Calculated properties

In the lab, MnCo2Sn (Fm-3m) shows a volume of 13.57 Å³/atom (diffraction).
Q: What does r2SCAN+rVV10 give for MnCo2Sn (Fm-3m)?
A: The cell volume per atom is 13.0 Å³ per atom.

Q: What does r2SCAN+SOC give for W3MoAl2C2 (P3m1) (on the lattice of Nb3MoAl2C2)?
A: The computed band gap is 0.00 eV.

Q: What does optB88-vdW give for Ba$_{2}$Bi$_{2}$O$_{2}$S$_{3}$ (C2/m) (remark: doubtful)?
A: The harmonic mean of the directional hole effective masses is 0.799 m0.

Task: estimate the rSCAN result for C15 Co$_{2}$Ti (Fd$\bar{3}$m) ((110) biaxial strain, ε$_{∥}$ = +3%, ε$_{⊥}$ = 0).
Answer: D(E) averaged from about 0.2 eV below to about 0.2 eV above E$_{F}$ 1.451 states/eV per atom

Q: What does AM05 give for GeLa$_{3}$ (I4/mmm)?
A: The cell volume per atom is 27.7 Å³ per atom.

Q: What does DFT (LDA) give for CuMoZr$_{2}$ (Fm$\bar{3}$m)?
A: The E$_{form}$ is -0.09 eV/atom.

Q: What does PET-OMat-S (machine-learned potential) give for Br$_{6}$CsHgY (P312) (at 1 GPa)?
A: The cell volume per atom is 39.0 Å³ per atom.

Task: estimate the DFT (LDA) result for Ge$_{2}$MgO$_{5}$ (Cmcm).
Answer: E$_{form}$ -2.15 eV/atom

Experimentally, unstrained Co2FeSi (L2_1 Heusler, Fm-3m) has a saturation moment per atom of 1.492 μB (5 K, SQUID magnetometry).
Q: What does DFT (LDA) give for Co$_{2}$FeSi (Fm$\bar{3}$m) (ε$_{biax}$ = +2.25% in the (001) plane)?
A: The magnetization M is 1.15 μ_B/atom.

Task: estimate the optB86b-vdW result for Li$_{2}$S$_{4}$SiSr (I$\bar{4}$2m).
Answer: cell volume per atom 20.2 Å³ per atom

Q: What does DFT-r2SCAN give for AgCd$_{2}$InS$_{4}$ (I$\bar{4}$2m) (ε$_{biax}$ = -3% in the (001) plane)?
A: The unit cell dimension a is 5.716 angstrom, the unit-cell parameter c is 12.03 angstrom, the calculated density is 4.864 g/cm3, the ⟨d$_{NN}$⟩ is 2.495 angstrom, the minimum first-shell coordination distance d$_{min}$ of Cd is 2.533 angstrom and the longest Cd bond length in the first coordination shell is 2.533 angstrom.

Task: estimate the DFT-HSE06 result for HfIn (P4/nmm).
Answer: cell volume per atom 23.1 Å³ per atom

Q: What does rev-vdW-DF2 give for BSe (R-3m) (+1.6% biaxial strain in the (0001) plane, other dimensions held)?
A: The minimum optical phonon frequency ω$_{min}$ at the Γ point (imaginary modes negative) is 125.2 cm⁻¹.

Task: estimate the DFT-PBEsol result for La6AsP3Se2 (C2) (+1.6% biaxial strain in the (100) plane).
Answer: minimum optical phonon frequency ω$_{min}$ at the Γ point (imaginary modes negative) 88.97 cm⁻¹

Task: estimate the r2SCAN+D3(BJ) result for BiSb$_{3}$Se$_{6}$ (Pm).
Answer: minimum optical phonon frequency ω$_{min}$ at the Γ point (imaginary modes negative) 42.69 cm⁻¹

When GaSe (P63/mmc) is measured, the volume is 24.13 Å³/atom (diffraction).
Task: estimate the DFT-HSE06 result for GaSe (Fm$\bar{3}$m).
Answer: cell volume per atom 20.4 Å³ per atom

Q: What does DFT-HSE06 give for Mo$_{2}$SbTi (P4$_{2}$/mmc)?
A: The cell volume per atom is 16.3 Å³ per atom.

Q: What does DFT-HSE06 give for Ag3AuTeSe (R3) (+0.8% biaxial strain in the (0001) plane)?
A: The minimum optical phonon frequency ω$_{min}$ at the Γ point (imaginary modes negative) is 41.16 cm⁻¹.

Task: estimate the G0W0+BSE result for Sr2HfZrO6 (I4/m).
Answer: E$_{B}$ of the lowest-lying direct exciton 0.570 eV and BSE refractive index at 589 nm 2.135

Task: estimate the DFT-PBEsol result for Se$_{3}$Sr$_{2}$ (I4$_{1}$md).
Answer: elastic stiffness c33 80.34 GPa, elastic stiffness c44 12.69 GPa, ν$_{VRH}$ 0.306, longitudinal acoustic velocity (polycrystalline average) 3.521 km/s, transverse wave speed c$_{T}$ in a polycrystalline solid 1.860 km/s and Debye temperature from elastic wave velocities 206.3 K

Q: What does rVV10 give for ordered Hf$_{0.5}$Ti$_{0.5}$SeTe (P2/m) (ε_[010] = -2%, uniaxial)?
A: The cell volume per atom is 26.9 Å³ per atom.

Q: What does DFT-PBEsol give for As$_{2}$Ca$_{2}$Mn$_{3}$O$_{2}$ (I$\bar{4}$m2)?
A: The elastic stiffness c13 is 34.64 GPa, the elastic stiffness c33 is 102.8 GPa, the elastic stiffness c44 is 53.61 GPa, the highest spin moment of any atom is 3.200 μB, the ν$_{VRH}$ is 0.183 and the longitudinal acoustic velocity (polycrystalline average) is 5.221 km/s.

As measured, unstrained AgAlS2 (I-42d) has a band gap of 3.13 eV (single crystal, room-temperature gap).
Task: estimate the DFT-HSE06 result for AgAlS2 (P-4m2) (on the lattice of AgAlSe2).
Answer: computed band gap 2.23 eV

Q: What does DFT-r2SCAN give for MgNSc$_{2}$ (P6$_{3}$/mmc)?
A: The E$_{form}$ is -1.08 eV/atom.